r2SCAN gives Ga2Pd3Ba (space group P6/mmm, hexagonal) a volume per atom of 19.3 Å³/atom.

r2SCAN+rVV10 gives rutile VO2 a volume per atom of 9.7 Å³/atom. In experiments on VO2 (P42/mnm), the volume is 9.77 Å³/atom (diffraction).

HSE06 predicts that CaLi2GeO4 (space group I-42m, tetragonal) has a volume per atom of 10.9 Å³/atom. Measurements on it find a volume of 10.89 Å³/atom (diffraction).

r2SCAN+rVV10 predicts that Na5O2 (space group R-3m, rhombohedral) has a volume per atom of 18.0 Å³/atom.

r2SCAN+rVV10 predicts that NaLi2VO4 (space group I-42m) has a volume per atom of 11.0 Å³/atom.

r2SCAN gives Al3CuFe (space group P3m1, trigonal) a volume per atom of 14.3 Å³/atom.

r2SCAN gives Pb3Tl4Cs (space group R-3m, rhombohedral) a volume per atom of 36.4 Å³/atom.

r2SCAN predicts that Sn2InICl4 (space group I4/mcm, tetragonal) has a volume per atom of 33.5 Å³/atom.

HSE06 predicts that Ga2SbP (space group P-4m2, tetragonal) has a volume per atom of 24.4 Å³/atom.

r2SCAN gives InRbClF (space group Cc, monoclinic) a volume per atom of 29.9 Å³/atom.

r2SCAN+rVV10 predicts that Pb2BrCl3 (space group R3m, rhombohedral) has a volume per atom of 29.3 Å³/atom.

r2SCAN+rVV10 predicts that NaBaN6F (space group I4/mcm, tetragonal) has a volume per atom of 15.9 Å³/atom.

r2SCAN+rVV10 gives PrBr (space group P6_3/mmc, hexagonal) a volume per atom of 28.4 Å³/atom.

HSE06 predicts that SnSO4 (space group Pnma, orthorhombic) has a volume per atom of 15.6 Å³/atom. In the lab, it shows a volume of 13.87 Å³/atom (diffraction).

r2SCAN+rVV10 gives Hf4C3Cl2 (space group P-3m1, trigonal) a volume per atom of 15.3 Å³/atom.

r2SCAN predicts that PbS2C2N2 (space group C2/c, monoclinic) has a volume per atom of 19.0 Å³/atom. Experimentally, PbS2C2N2 (C2/c) has a volume of 18.62 Å³/atom (diffraction).

r2SCAN+rVV10 gives Pb2GeS3 (space group P21/m) a volume per atom of 27.6 Å³/atom.

r2SCAN predicts that AlBeCu2 (space group Fm-3m, cubic) has a volume per atom of 11.3 Å³/atom.

r2SCAN predicts that Th3SiC (space group Cmcm, orthorhombic) has a volume per atom of 24.2 Å³/atom.

r2SCAN gives Nb6Zr3Ge2C7 (space group R-3m, rhombohedral) a volume per atom of 13.2 Å³/atom.

PBE0 predicts that AlLiH4 (space group P2_1/c, monoclinic) has a volume per atom of 8.4 Å³/atom.

r2SCAN+rVV10 gives MgCuAl3Sb4 (space group P-43m) a volume per atom of 27.2 Å³/atom.

r2SCAN gives Ru3VB8 (space group Pmm2, orthorhombic) a volume per atom of 8.8 Å³/atom.

r2SCAN gives RbPt4Si4 (space group I4/m) a volume per atom of 18.4 Å³/atom.

r2SCAN predicts that Ti2GeC MAX phase (space group P63/mmc) has a volume per atom of 13.3 Å³/atom.

r2SCAN gives GaSc (space group Pm-3m, cubic) a volume per atom of 18.6 Å³/atom. When GaSc (Cmcm) is measured, the volume is 19.98 Å³/atom (diffraction).

r2SCAN predicts that SrAu5 (space group P6/mmm) has a volume per atom of 21.4 Å³/atom. In the lab, SrAu5 (P6/mmm) shows a volume of 21.10 Å³/atom (diffraction).

r2SCAN gives LiH (space group P6_3/mmc, hexagonal) a volume per atom of 9.3 Å³/atom. When LiH (Fm-3m) is measured, the volume is 8.45 Å³/atom (diffraction).

r2SCAN gives PbRa2F6 (space group Immm, orthorhombic) a volume per atom of 20.2 Å³/atom.

r2SCAN gives Cd3Ca3H2 (space group P4mm, tetragonal) a volume per atom of 21.5 Å³/atom.

r2SCAN predicts that Ga4YbLi (space group P-6m2, hexagonal) has a volume per atom of 18.3 Å³/atom.

r2SCAN gives ReTiB (space group P-62m, hexagonal) a volume per atom of 12.0 Å³/atom.